Task: estimate the PBE+D3 result for tetragonal Sn2LaLiO6 [P4/mmm] (remark: doubtful: it includes the strain energy of another functional's geometry).
Answer: ΔE_f -2.02 eV atom⁻¹

Q: What does DFT (LDA) give for trigonal PbBr2 [P-3m1]?
A: The V/N is 32.1 Å3/atom.
Measurements on PbBr2 (Pnma) find a volume of 30.32 Å³/atom (diffraction).

Task: estimate the r2SCAN+D3(BJ) result for triclinic H12CuSnN2O6 [P-1] (-1.5% biaxial strain in the (100) plane).
Answer: net magnetic moment μ 0.05 μB/atom

Q: What does PBE+U give for cubic Sn12GdNa10 [I-43m]?
A: The maximum local spin moment is 6.950 Bohr magnetons.

Task: estimate the DFT-PBEsol result for cubic AlLa3Ge [Pm-3m].
Answer: average DOS within approximately ±0.2 eV of the Fermi level 1.057 states/eV per atom, isotropic shear modulus μ (Hill approximation) 22.63 GPa, Hill-averaged Young's modulus 57.78 GPa, C11 107.8 GPa, C12 10.75 GPa and C44 12.81 GPa

Task: estimate the revPBE result for Ag2YInS4 [I-4].
Answer: ΔE_f -0.79 eV atom⁻¹

Q: What does DFT-PBEsol give for monoclinic Pd3Co5 [Pm] (+0.5% biaxial strain in the (100) plane)?
A: The longest Pd–X distance (X = first-shell neighbor) is 2.811 Å and the strain along the (100) plane normal is -0.421 %.

Q: What does vdW-DF-cx give for tetragonal SnTiSr2O6 [P4/mmm] (at 7.5 GPa)?
A: The computed minimum direct band gap is 3.235 eV.